Bi2In2Co3 (space group C2/m) / r2SCAN / mean first-shell distance at the Co site: 2.751 Å
γ-AlTi (space group P4/mmm) / PBEsol / bulk modulus B: 117 GPa; vs experiment: AlTi (γ, P4/mmm): bulk modulus 111 GPa
NbTaRb2O6 (space group Pmm2), at 10 GPa / PBE / effective mass of electrons: 0.42 m₀
Al6WTi (space group C2/m) / PET-OMat-S (machine-learned potential) / modulus of rigidity (Hill average): 89.50 GPa / Young's modulus (Voigt–Reuss–Hill average): 216.2 GPa / VRH Poisson's ratio: 0.208 / isotropic aggregate V_P: 6.766 km/s / aggregate shear-wave velocity V_S: 4.108 km/s / θ_D from elastic constants: 543.1 K
CuLiAgS2 (space group I-4m2) / LDA / DOS within ~0.2 eV of E_F: 0.541 states/eV per atom
Ga2TeSe, sheet / PBEsol / calculated E_g: 1.26 eV
Sn2Si3 (space group Imm2), under biaxial strain of -1% in the (100) plane / LDA / DOS within ~0.2 eV of E_F: 0.041 states/eV per atom / strain energy E_s: 2.187 meV/atom / average in-plane stress (tensile positive): -1.479 GPa
EuGa4 (space group I4/mmm) / LDA (VWN) / largest atomic spin magnetic moment: 6.741 Bohr magnetons
Zn2CdS3 (space group P3m1), under biaxial strain of -0.8% in the (0001) plane / PBEsol / lattice parameter along the a axis: 3.853 Å / lattice parameter c: 19.40 Å / mass per unit volume: 4.519 g/cc / average nearest-neighbor distance ⟨d_NN⟩: 2.345 Å / minimum distance from S to its nearest neighbors: 2.305 Å / longest center-to-vertex distance in the S coordination polyhedron: 2.504 Å
Mg2ZrSiO6 (space group R3) / PBE / formation enthalpy: -2.84 eV atom⁻¹
Si2GeO6 (space group C2) / PBE / effective mass of electrons: 0.54 m₀
Cr2Se3 (space group R-3) / LDA / mass per unit volume: 6.484 g/cc / average nearest-neighbor distance ⟨d_NN⟩: 2.451 Å / lattice parameter along the a axis: 6.045 Å / lattice parameter c: 16.55 Å / mean Se-site bond distance (CN = 4): 2.457 Å; vs experiment: a = 6.25, c = 17.28 Å (diffraction); Cr2Se3 (M (monoclinic, I2/m), C2/m): density 5.84 g/cm³ (X-ray density)